Calculated properties

Within DFT-r2SCAN, Ca2Ni9Zn8 in R-3m, No. 166 is found to have a G of 57 GPa and a Young's modulus E of 148 GPa.
Within DFT-HSE06, tellurium trioxide (TeO3) in P42/nmc, No. 137 is found to have a calculated E_gap of 2.8 eV. When TeO3 (VF3-type rhombohedral (phase I, beta-TeO3), R-3c) is measured, the band gap is 3.25 eV (powder).